DFT results

Task: estimate the HISS result for the (11$\bar{2}$0) face of Al$_{3}$CuY$_{2}$ (P3m1) (8.9 Å film).
Answer: calculated electronic band gap 0.00 eV

Q: What does HSE06 hybrid DFT give for Ca$_{2}$Cs$_{4}$Cl$_{4}$I$_{3}$Br (Amm2)?
A: The calculated electronic band gap is 5.34 eV.

Task: estimate the HSE06 hybrid DFT result for the (11-20) surface of Y4Ag2InGa (R-3m) (5.1 Å film).
Answer: calculated electronic band gap 0.00 eV

Q: What does PBEsol+D4 give for the (100) surface of UPS (P4/nmm) (5.6 Å film)?
A: The calculated electronic band gap is 0.00 eV.
Experiment gives bulk UPS (P4/nmm) a band gap of 0 eV (metallic, no gap).

Q: What does HSE06 hybrid DFT give for NiBaSi (P4/nmm)?
A: The calculated electronic band gap is 0.00 eV.

Task: estimate the MS-B86bl result for MoHfN (P4/nmm).
Answer: calculated electronic band gap 0.00 eV

Q: What does r²SCAN+rVV10 give for Na4InBr5 (I4/m)?
A: The calculated electronic band gap is 2.80 eV.

Task: estimate the HSEsol result for the (10-11) surface of Ta7Cr6 (R-3m) (4.2 Å film).
Answer: calculated electronic band gap 0.00 eV

Q: What does r²SCAN+D3(BJ)-ATM give for P$_{4}$N$_{6}$O (Pnnm)?
A: The calculated electronic band gap is 5.15 eV.

Q: What does HSE06 hybrid DFT give for a (0001)-cut slab of Pb$_{3}$Ba (about 14 Å thick, with Sn for the outermost Pb)?
A: The calculated electronic band gap is 0.00 eV.

Task: estimate the r2SCAN meta-GGA result for Ti$_{6}$NO$_{2}$ (P$\bar{3}$1m).
Answer: calculated electronic band gap 0.00 eV

Task: estimate the HSE06 hybrid DFT result for the (010) face of CuPdSr$_{2}$As$_{4}$ (Amm2) (11.0 Å film).
Answer: calculated electronic band gap 0.00 eV